First-principles data

At the optB88-vdW level, rhombohedral AlGaSr2 (R3m) (remark: doubtful: differences from other cells or methods may come from unequal k-meshes, smearings or other settings; without LO-TO splitting) shows an ω_max(Γ) of 295 cm^-1.
At the r2SCAN meta-GGA level, tetragonal In2Zn2NiPdNb2 (P-4m2) shows a lowest optical phonon frequency at Γ (imaginary shown as negative) of 51.51 cm^-1.
According to PET-OMAD-S (machine-learned potential), rhombohedral CuLaO3 (-1.5% biaxial strain in the (10-10) plane) has an average volume per atom of 12 Å³ per atom. Experimentally, unstrained CuLaO3 (R-3c) has a volume of 11.54 Å³/atom (diffraction).
According to r2SCAN meta-GGA, trigonal Al9Nb2Ti (P-3m1) has a density ρ of 4.232 g cm⁻³, a ⟨dNN⟩ of 2.782 angstrom, a unit cell dimension a of 5.611 angstrom, a c-axis lattice parameter of 6.859 angstrom, an average bond length from Ti to its 12 closest atoms of 2.792 angstrom and an average bond length from Nb to its 12 closest atoms of 2.810 angstrom.
According to r2SCAN meta-GGA, SrCuInSe3 (P21/m) has an average electron effective mass of 0.17 m0.
According to BEEF-vdW, ZrSc3Mo6Cr2 (R3m) has a heat of formation of 0.0 eV atom⁻¹.
According to DFT (PBEsol), monoclinic SnBaO3 (C2/m) has a calculated band gap of 2.2 eV. In experiments on SnBaO3 (cubic), the band gap is 2.95 eV (single crystal, indirect, undoped, optical absorption).
At the DFT (PBEsol) level, hexagonal AlSc3N (P6_3/mmc) shows an elastic stiffness c33 of 207.8 GPa, an elastic stiffness c44 of 39.92 GPa, a VRH Poisson's ratio of 0.220, a polycrystalline longitudinal elastic wave velocity vl of 7.034 km s⁻¹, a polycrystalline shear wave velocity of 4.213 km s⁻¹ and a Debye temperature (elastic) of 536.9 K.
According to DFT (PBEsol), cubic CdCaSi (F-43m) has a lowest optical phonon frequency at Γ (imaginary shown as negative) of 148.3 cm^-1, an orientation-averaged phonon thermal conductivity at 300 K of 4.013 W m-1 K-1 and an average κL at 300 K (isotopically pure) of 4.083 W m-1 K-1.
According to vdW-DF-cx, tetragonal Al4CuIr (P4/mcc) has an average volume per atom of 16 Å³ per atom.
At the DFT (PBEsol) level, orthorhombic Ru2MoNb3 (Cmmm) (+1.5% biaxial strain in the (001) plane) shows an average volume per atom of 16 Å³ per atom.
According to PET-OMat-S (machine-learned potential), beta-TeO3 has an average volume per atom of 12 Å³ per atom. Measurements on it find a volume of 11.27 Å³/atom (diffraction).
At the mBEEF level, tetragonal Ga2Pd (I4/mcm) shows a density of states within about 0.4 eV of the Fermi energy of 0.374 states/eV per atom.
According to DFT-LDA, hexagonal Mn2Ge (P6_3/mmc) has a density of states within about 0.2 eV of the Fermi energy of 1.057 states/eV per atom, a spin polarisation in the vicinity of the Fermi level of -17.69 % and a maximum local spin moment of 1.805 Bohr magnetons.
At the DFT (PBEsol) level, tetragonal Cd4BeS5 (I-4) (at 2 GPa) shows an average volume per atom of 21 Å³ per atom.
At the r2SCAN meta-GGA level, Al3GaSe6 (Cm) shows a total (electronic + ionic) dielectric constant of 7.
At the DFT (PBEsol) level, tetragonal Ni3Co (I4/mmm) shows an average volume per atom of 10 Å³ per atom.
At the r2SCAN meta-GGA level, Cu3Rh (P63/mmc) shows a 300 K lattice-scattering resistivity in the basal plane of 13.50 μΩ-cm, an e-ph resistivity at 300 K (I ∥ c) of 31.38 μΩ-cm, an electron-phonon mass enhancement parameter λ of 0.242 and a 300 K electron mean free path of 10.35 nm.
At the TM level, trigonal In4B2As3Sb3 (P3m1) shows an average volume per atom of 26 Å³ per atom.
According to rev-vdW-DF2, hexagonal ZrHfCSe (P6_3mc) (on the lattice of HfZrCS) has a density of states within about 0.2 eV of the Fermi energy of 0.173 states/eV per atom.
According to HSE06 hybrid DFT, monoclinic Hg2MgSe3 (Cm) has a calculated band gap of 1.0 eV.
At the DFT (PBEsol) level, Co2CuAl5 (Pm) shows a lowest optical phonon frequency at Γ (imaginary shown as negative) of 100.4 cm^-1, an electron-phonon mass enhancement parameter λ of 0.230 and a 300 K electron mean free path of 9.408 nm.
At the HSE06+D3 level, 3R-MoSe2 (+1% uniaxial strain along [1-100]) shows an average volume per atom of 20 Å³ per atom.
According to DFT (PBEsol), tetragonal FeCa2O2F2 (I4/mmm) (remark: doubtful) has a heat of formation of -2.8 eV atom⁻¹.